{"formula": "rocksalt LiCl", "xc": "PET-MAD-S 1.6 (machine-learned potential)", "volume [Å³/atom]": 16.8, "measured": "volume 17.00 Å³/atom (diffraction)"}
{"formula": "PtAgCuAl", "sg": "Pmmm", "xc": "PET-MAD-S 1.6 (machine-learned potential)", "shear modulus (Hill average) [GPa]": 54.58, "Young's modulus (Hill average) [GPa]": 145.4, "Poisson's ratio (Hill average)": 0.332, "longitudinal speed of sound in a polycrystal [km/s]": 4.376, "transverse speed of sound in a polycrystal [km/s]": 2.196, "elastic Debye temperature [K]": 301.2}
{"formula": "Li2PtPdZn4", "sg": "R-3m", "case": "uniaxially strained by -1% along [11-20]", "xc": "DFT-LDA", "volume [Å³/atom]": 13.1}
{"formula": "TiS2", "sg": "P-3m1", "xc": "PBE+D3(BJ)", "density of states within about 0.2 eV of the Fermi level [states/eV per atom]": 0.180, "mean Fermi velocity [10⁵ m/s]": 3.354, "shear modulus (Hill average) [GPa]": 35.86, "Young's modulus (Hill average) [GPa]": 85.53, "energy relative to the Fd-3m structure [meV/atom]": -19.55, "Poisson's ratio (Hill average)": 0.193}
{"formula": "InGa2SbBi2", "sg": "P3m1", "case": "(0001) in-plane biaxial strain of +1.5%", "xc": "vdW-DF-cx", "volume [Å³/atom]": 34.5}
{"formula": "Pb2OS", "sg": "P-4m2", "xc": "rev-vdW-DF2", "lowest optical phonon at the zone centre (negative if imaginary) [cm⁻¹]": -128.1}
{"formula": "WZ InAs", "xc": "MACE-MPA-0 (machine-learned potential)", "energy relative to the P4/mmm structure [meV/atom]": -410.3}
{"formula": "gamma-LiBO2", "case": "uniaxially strained by -0.5% along [001]", "xc": "DFT (PBEsol)", "static permittivity": 7.8}
{"formula": "NiAu7", "sg": "Fm-3m", "xc": "EAM (force field)", "shear modulus (Hill average) [GPa]": 33.39, "Young's modulus (Hill average) [GPa]": 93.99, "elastic constant C11 [GPa]": 193.3, "elastic constant C12 [GPa]": 157.2, "elastic constant C44 [GPa]": 50.30, "Poisson's ratio (Hill average)": 0.407}
{"formula": "MoW3S2Se6", "case": "sheet, in-plane strain: -1%, biaxial", "xc": "DFT (PBE)", "remark": "doubtful", "electron affinity [eV]": 3.75}
{"formula": "Ag4PdCoSn2", "sg": "Pm", "xc": "SevenNet-l3i5 (machine-learned potential)", "volume [Å³/atom]": 17.7}
{"formula": "SnSi4C5", "sg": "P3m1", "case": "uniaxially strained by -1% along [1-100]", "xc": "DFT (PBE)", "hole mass (harmonic mean over directions) [m_e]": 0.597, "energy relative to the unstrained cell [meV/atom]": 1.460, "uniaxial stress, positive in tension [GPa]": -3.836}